DFT results

| Compound | Symmetry | System | Method | Remark | Calculated minimum direct energy gap [eV] | measured |
|---|---|---|---|---|---|---|
| In2Ga5As7 | P1, triclinic | under biaxial strain of +1.2% in the (100) plane | DFT (r2SCAN) | - | 0.410 | - |
| Ge4S3Se | - | two-dimensional crystal, using the Sn4S3Se cell parameters | rev-vdW-DF2 | - | 1.325 | - |
| Sr2HfPbO6 | P4/m, tetragonal | - | DFT-PBE | - | 1.562 | - |
| CaSnF4 | P21, monoclinic | - | HSEsol | - | 4.915 | - |
| stannite Cu2ZnSiTe4 | I-42m, tetragonal | - | DFT-PBEsol | - | 0.255 | band gap = 1.47 eV (stannite, 300 K, direct) |
| ScAlBN3 | P-3m1, trigonal | - | DFT-PBE | - | 1.204 | - |
| GeBi2Te4 | - | two-dimensional crystal | DFT-PBEsol | - | 1.130 | - |
| boron nitride (BN) | P63/mmc, hexagonal | (0001) plane strained biaxially by +3.6%, remaining dimensions unchanged | DFT-PBEsol | - | 3.259 | BN (hexagonal (h-BN), P63/mmc): smallest direct gap = 6.45 eV (film, doped, 300 K, photocurrent excitation spectroscopy) |
| InGa6AlN8 | Cm, monoclinic | +3% uniaxial deformation along [100], cell otherwise fixed | HSE06@PBE | - | 2.430 | - |
| SrCaPt3O8 | R3m, rhombohedral | - | DFT (r2SCAN) | - | 1.343 | - |
| titanium orthosilicate (TiSiO4) | C2, monoclinic | - | DFT (r2SCAN) | - | 4.280 | - |
| hexagonal diamond Si | P63/mmc | - | GW (G₀W₀@PBE) | - | 1.593 | Si (Fd-3m): smallest direct gap = 3.35 eV (298 K, unstrained, E0' transition at zone centre) |
| ScAlN2 | P4/mmm, tetragonal | - | PW91 | - | 0.736 | - |
| HgZnS2 | P3m1 | -1.5% uniaxial strain along [11-20] | LDA (VWN) | - | 0.227 | - |
| AgO4I | I-42m, tetragonal | under biaxial strain of +1% in the (001) plane | GW (G₀W₀@PBE) | - | 2.308 | - |
| wurtzite aluminium arsenide | P63mc, hexagonal | under biaxial strain of +1% in the (0001) plane | HSE06@PBE | - | 2.235 | unstrained AlAs (F-43m): smallest direct gap = 3.1 eV (300 K, at Gamma) |
| W2SSe3 | P3m1 | -1.5% uniaxial strain along [1-100], other dimensions held | PBE+D3(BJ) | - | 1.420 | - |
| ZrPtSe2Te2 | - | two-dimensional crystal | HSEsol | doubtful: the step to a band edge, which was taken from another method's bands, may not hold here | 1.000 | - |
| In2AlSb3 | P3m1, trigonal | - | DFT (LDA) | - | 0.184 | - |
| beta-Si3N4 | P63/m | -1% uniaxial strain along [1-100] | DFT-PBE | - | 4.429 | unstrained Si3N4 (Fd-3m): band gap = 5.05 eV |
| Ba3In2O6 | I4/mmm | +2.4% uniaxial strain along [001], other dimensions held | hybrid DFT (HSE06) | - | 2.899 | - |
| Y2ScGaN4 | R3m, rhombohedral | using the Y2ScInN4 cell parameters | DFT-PBE | - | 1.442 | - |
| Mg3SSe2 | P3m1 | - | DFT (r2SCAN) | - | 3.264 | - |
| WTiMoS6 | - | two-dimensional crystal, uniaxially strained in-plane by +1%, normal to a shortest lattice vector | DFT-PBE | - | 0.286 | - |
| Na2SnPbI6 | P4/mmm | - | DFT-PBE | - | 0.595 | - |
| BaSc2TiO6 | R32, rhombohedral | P = 10 GPa | PBE0 | - | 4.205 | - |
| stannite Cu2CdSiTe4 | I-42m | - | hybrid DFT (HSE06) | - | 1.266 | - |
| cubic cesium trichlorogermanate | - | - | RPBE | - | 1.391 | - |
| AuLiTe4 | P2/c, monoclinic | using the AuAgTe4 cell parameters | PBEsol0 | - | 1.764 | - |
| BaBrI | F-43m, cubic | - | HSE06@PBE | - | 5.115 | BaBrI (Pnma): band gap = 5.58 eV (measured exciton peak) |
| Mg2GeSiO6 | Cc | +4.5% shear strain between [100] and [010] | PBE+D3(BJ) | - | 3.771 | - |
| Ge3Si3N8 | Cc, monoclinic | (100) plane strained biaxially by -1.5%, remaining dimensions unchanged | HSE06@PBE | - | 5.239 | - |